Compound & Symmetry & Case & Functional & Remark & Result & lab value \\
\hline
Fe1 Ge1 Ta1 & P$\bar{6}$2m & ferromagnetically ordered & DFT (PBEsol) & - & lattice constant a 6.189 Å; lattice constant c 3.745 Å; density 12.40 g/cm³; mean distance to the nearest neighbour 2.472 Å & - \\
Ga2Al3NP4 & Cm & - & DFT (PBEsol) & - & lattice constant a 12.31 Å; lattice constant b 3.706 Å; lattice constant c 9.105 Å; density 3.323 g/cm³; mean distance to the nearest neighbour 2.186 Å; β of the conventional cell 120.4 ° & - \\
Mg1 Se1 Te4 Zn4 & Imm2 & under uniaxial strain of -1.2% in the [001] direction & DFT (PBE) & - & lattice constant a 4.373 Å; lattice constant b 4.375 Å; lattice constant c 30.43 Å; density 4.992 g/cm³; mean distance to the nearest neighbour 2.643 Å; shortest distance from Mg to its first shell of neighbours 2.777 Å & - \\
La1 Lu1 Ru6 Si4 & P6/mmm & - & r2SCAN meta-GGA & - & lattice constant a 5.574 Å; lattice constant c 7.227 Å; density 8.819 g/cm³; mean distance to the nearest neighbour 2.543 Å; shortest distance from Si to its first shell of neighbours 2.401 Å; longest distance from Si to its first shell of neighbours 2.438 Å & - \\
hcp Co & P63/mmc & - & DFT (PBEsol) & - & lattice constant a 2.458 Å; lattice constant c 3.967 Å; density 9.430 g/cm³; mean distance to the nearest neighbour 2.439 Å & a = 2.507, c = 4.069 Å (hexagonal), density 8.9 g/cm³ (hexagonal, 298 K) \\
Cd4 S5 Te1 Zn2 & P3m1 & at 1 GPa & DFT (PBE) & - & lattice constant a 4.140 Å; lattice constant c 20.29 Å; density 4.786 g/cm³; mean distance to the nearest neighbour 2.473 Å; shortest distance from Zn to its first shell of neighbours 2.327 Å; longest distance from Zn to its first shell of neighbours 2.598 Å & - \\
Nb2 Pd3 S8 & Pbam & - & DFT (PBE) & - & lattice constant a 10.79 Å; lattice constant b 14.91 Å; lattice constant c 3.482 Å; density 4.515 g/cm³; mean distance to the nearest neighbour 2.372 Å; shortest distance from Pd to its first shell of neighbours 2.345 Å & - \\
alpha-Ti & P63/mmc & +0.5% uniaxial strain along [1-100] & DFT (PBE) & - & lattice constant a 2.948 Å; lattice constant c 4.647 Å; density 4.561 g/cm³; mean distance to the nearest neighbour 2.875 Å; shortest distance from Ti to its first shell of neighbours 2.875 Å; longest distance from Ti to its first shell of neighbours 2.948 Å & unstrained Ti (hcp, P63/mmc): a = 2.95, c = 4.71 Å; unstrained Ti (hexagonal, P63/mmc): density 4.54 g/cm³ \\
Br1 Cr1 S1 & Pmmn & - & rev-vdW-DF2 & - & lattice constant a 3.522 Å; lattice constant b 4.708 Å; lattice constant c 7.978 Å; density 4.116 g/cm³; mean distance to the nearest neighbour 2.422 Å; shortest distance from Cr to its first shell of neighbours 2.380 Å & a = 3.5, b = 4.78 Å (FeOCl-type layered, powder, X-ray pair distribution function refinement, on the paper's own axes), density 4.148 g/cm³ (single crystal, 100 K, single-crystal XRD) \\
C1 Si3 Sn2 & P3m1 & - & r2SCAN meta-GGA & - & lattice constant a 3.878 Å; lattice constant c 9.644 Å; density 4.412 g/cm³; mean distance to the nearest neighbour 2.216 Å; shortest distance from C to its first shell of neighbours 1.900 Å; longest distance from C to its first shell of neighbours 1.900 Å & - \\
FeB-type TiSi & Pnma & +3% biaxial strain in the (001) plane & DFT (PBEsol) & - & lattice constant a 6.648 Å; lattice constant b 3.730 Å; lattice constant c 4.890 Å; density 4.160 g/cm³; mean distance to the nearest neighbour 2.488 Å; shortest distance from Si to its first shell of neighbours 2.429 Å & TiSi (Pnma): a = 6.55, b = 3.64, c = 4.99 Å (published cell of synthetic TiSi, on the paper's own axes); unstrained TiSi (orthorhombic, Pnma): density 4.34 g/cm³ (printed as specific gravity) \\
Br6 Pb1 Sn1 Tl2 & P4/m & at 4 GPa & DFT-LDA & - & lattice constant a 7.413 Å; lattice constant c 5.577 Å; density 6.579 g/cm³; mean distance to the nearest neighbour 2.866 Å; mean distance from the Tl site to its 8 nearest neighbours 3.476 Å & - \\
Ba2TiSnO6 & P4/mmm & +1% biaxial strain in the (001) plane & r2SCAN meta-GGA & - & lattice constant a 4.115 Å; lattice constant c 8.062 Å; density 6.535 g/cm³; mean distance to the nearest neighbour 2.180 Å; shortest distance from Ti to its first shell of neighbours 1.944 Å; longest distance from Ti to its first shell of neighbours 2.057 Å & - \\
Be12 Pt1 & I4/mmm & under uniaxial strain of +0.75% in the [001] direction & DFT (PBE) & - & lattice constant a 7.239 Å; lattice constant c 4.216 Å; density 4.559 g/cm³; mean distance to the nearest neighbour 2.163 Å; shortest distance from Be to its first shell of neighbours 2.102 Å; longest distance from Be to its first shell of neighbours 2.617 Å & unstrained Be12 Pt1 (I4/mmm): density 4.521 g/cm³ (X-ray density); unstrained Be12 Pt1 (ThMn12 type, I4/mmm): a = 7.237, c = 4.252 Å \\
Ge1 Si2 Sn1 & P3m1 & - & DFT (PBEsol) & - & lattice constant a 4.044 Å; lattice constant c 6.745 Å; density 4.302 g/cm³; mean distance to the nearest neighbour 2.450 Å; shortest distance from Si to its first shell of neighbours 2.401 Å; longest distance from Si to its first shell of neighbours 2.598 Å & - \\
Cd6 S2 Se1 Te3 & Cm & (001) in-plane biaxial strain of +2% & DFT-LDA & - & lattice constant a 16.40 Å; lattice constant b 4.428 Å; lattice constant c 10.07 Å; density 5.673 g/cm³; mean distance to the nearest neighbour 2.607 Å; shortest distance from S to its first shell of neighbours 2.510 Å & - \\
Ge5 N8 Si1 & Pm & under uniaxial strain of +1.6% in the [010] direction & DFT (PBE) & - & lattice constant a 8.007 Å; lattice constant b 3.128 Å; lattice constant c 8.025 Å; density 4.796 g/cm³; mean distance to the nearest neighbour 1.825 Å; shortest distance from N to its first shell of neighbours 1.746 Å & - \\
H2 Yb1 & Pnma & under uniaxial strain of -1% in the [100] direction & DFT (PBEsol) & doubtful & lattice constant a 5.571 Å; lattice constant b 3.487 Å & H2 Yb1 (Pnma): a = 5.875, b = 3.565, c = 6.781 Å (diffraction, on the paper's own axes) \\
Ge1 Na2 S4 Sr1 & I$\bar{4}$2m & under uniaxial strain of -3% in the [001] direction & r2SCAN meta-GGA & - & lattice constant a 7.207 Å; lattice constant c 7.284 Å; density 2.936 g/cm³; mean distance to the nearest neighbour 2.443 Å; shortest distance from Ge to its first shell of neighbours 2.221 Å; longest distance from Ge to its first shell of neighbours 2.221 Å & unstrained Ge1 Na2 S4 Sr1 (trigonal, R3c): density 2.998 g/cm³ (calculated from X-ray cell) \\
Ge1 O1 Sb2 Si1 & Cc & - & DFT (PBEsol) & - & lattice constant a 11.30 Å; lattice constant b 6.519 Å; lattice constant c 6.440 Å; density 5.042 g/cm³; mean distance to the nearest neighbour 2.082 Å; β of the conventional cell 90.79 ° & - \\
Hg5 Se2 Te3 & C2 & (001) in-plane biaxial strain of +3% & DFT (PBE) & - & lattice constant a 14.96 Å; lattice constant b 6.708 Å; lattice constant c 10.44 Å; density 7.283 g/cm³; mean distance to the nearest neighbour 2.789 Å; shortest distance from Hg to its first shell of neighbours 2.739 Å & - \\
wolframite-type ScTaO$_4$ & P2/c & under uniaxial strain of -0.5% in the [100] direction & DFT (PBE) & - & lattice constant a 4.809 Å; lattice constant b 5.761 Å; lattice constant c 5.159 Å; density 6.738 g/cm³; mean distance to the nearest neighbour 1.968 Å; shortest distance from Sc to its first shell of neighbours 2.090 Å & - \\
Mo1 Nb2 S8 W1 & Pmm2 & (010) in-plane biaxial strain of +2% & r2SCAN+D3(BJ) & - & lattice constant a 3.325 Å; lattice constant b 12.12 Å; lattice constant c 5.762 Å; density 5.163 g/cm³; mean distance to the nearest neighbour 2.430 Å; shortest distance from W to its first shell of neighbours 2.414 Å & - \\
CdSnSb2 & R3m & +0.75% uniaxial strain along [1-100] & DFT (PBEsol) & - & lattice constant a 4.644 Å; lattice constant c 22.23 Å; density 5.728 g/cm³; mean distance to the nearest neighbour 2.783 Å; shortest distance from Sb to its first shell of neighbours 2.733 Å; longest distance from Sb to its first shell of neighbours 2.924 Å & - \\